[GGA-PBEsol] antifluorite Mg2Ge (Fm-3m): mass per unit volume = 3.118 g/cm^3, average nearest-neighbor distance = 2.758 Å, unit-cell edge length a = 6.368 Å, average Ge-site bond length (8 nearest neighbors) = 2.758 Å [experiment: density = 3.09 g/cm³ (cubic), a = 6.38 Å (300 K)]
[GGA-PBEsol] L12 Mg3Sn: mass per unit volume = 3.624 g/cm^3, average nearest-neighbor distance = 3.143 Å, unit-cell edge length a = 4.445 Å, average Sn-site bond length (12 nearest neighbors) = 3.143 Å [experiment: Mg3Sn (Pm-3m): a = 4.53 Å (nanostructure, aberration-corrected STEM)]
[GGA-PBE] TaFe6Si6 (P6/mmm, hexagonal) (remark: not the ground state): mass per unit volume = 7.190 g/cm^3, average nearest-neighbor distance = 2.418 Å, unit-cell edge length a = 4.854 Å, lattice parameter c = 7.747 Å, average Ta-site bond length (20 nearest neighbors) = 2.970 Å
[GGA-PBE] rubidium tantalate (R3m, rhombohedral): mass per unit volume = 7.625 g/cm^3, average nearest-neighbor distance = 2.121 Å, unit-cell edge length a = 5.781 Å, lattice parameter c = 7.097 Å, shortest interatomic distance involving Ta = 1.941 Å